Sn2C (space group Cmcm) was studied in r2SCAN, where its mean atomic volume equals 23.9 Å³/atom.

Within r²SCAN+rVV10, MgAuInSe2 (space group P21/m) is found to have a mean atomic volume of 23.6 Å³/atom.

FrRaHgSb (space group F-43m) was studied in r2SCAN, where its mean atomic volume equals 43.0 Å³/atom.

Ca3LaGaSb4 (space group R3c) was studied in r2SCAN, where its mean atomic volume equals 31.5 Å³/atom.

Within r2SCAN, KBa3Ni2Sb2O12 (space group R3m) is found to have a mean atomic volume of 13.5 Å³/atom.

Within r²SCAN+U+rVV10, Mo2O2BrCl5 (space group Pc) is found to have a mean atomic volume of 22.9 Å³/atom.

Within r2SCAN, HfAgSn2 (space group C2) is found to have a mean atomic volume of 21.2 Å³/atom.

Zr2Re3Zn (space group P63/mmc) was studied in r2SCAN, where its mean atomic volume equals 17.0 Å³/atom.

Within r²SCAN+rVV10, CrMnAsF (space group Pmmn) is found to have a mean atomic volume of 14.8 Å³/atom.

Within r²SCAN+rVV10, TiMoCo2Ge2 (space group Pmn21) is found to have a mean atomic volume of 13.2 Å³/atom.

Within r2SCAN, V4AlC4 (space group I4/m) is found to have a mean atomic volume of 9.9 Å³/atom.

Within PBEsol, HfWN3 (space group Pnma) is found to have a mean atomic volume of 10.8 Å³/atom.

Within r2SCAN, Sr2Mg3S5 (space group Pmn21) is found to have a mean atomic volume of 24.7 Å³/atom.

Within r²SCAN+rVV10, LiCaAlF6 (LiCAF) is found to have a mean atomic volume of 11.4 Å³/atom. Experiment gives it a volume of 11.57 Å³/atom (diffraction).

Within r²SCAN+U, NdCrO3 (space group Pnma) is found to have a mean atomic volume of 11.6 Å³/atom. Measurements on NdCrO3 (Pnma) find a volume of 11.33 Å³/atom (diffraction).

Within r2SCAN, HfZr8Os3B12 (space group Pmmm) is found to have a mean atomic volume of 12.1 Å³/atom.

Within r2SCAN, Co3Si5 (space group Cmcm) is found to have a mean atomic volume of 11.9 Å³/atom.

Within HSE06, kyanite (Al2SiO5) is found to have a mean atomic volume of 9.2 Å³/atom. In experiments on it, the volume is 9.17 Å³/atom (diffraction).

Within r²SCAN+U, CuNiCoFeO4 (space group P21/c) is found to have a mean atomic volume of 10.4 Å³/atom.

Within r²SCAN+rVV10, RhVS3 (space group P2/m) is found to have a mean atomic volume of 16.8 Å³/atom.

Bi2MoO5 (space group C2/m) was studied in r²SCAN+rVV10, where its mean atomic volume equals 14.6 Å³/atom.

Within r2SCAN, VCuSi (space group Pmma) is found to have a mean atomic volume of 12.6 Å³/atom.

Within r²SCAN+rVV10, TiP3N6 (space group P-62c) is found to have a mean atomic volume of 11.9 Å³/atom.

Y3Sn (space group Pm-3m) was studied in r2SCAN, where its mean atomic volume equals 28.8 Å³/atom.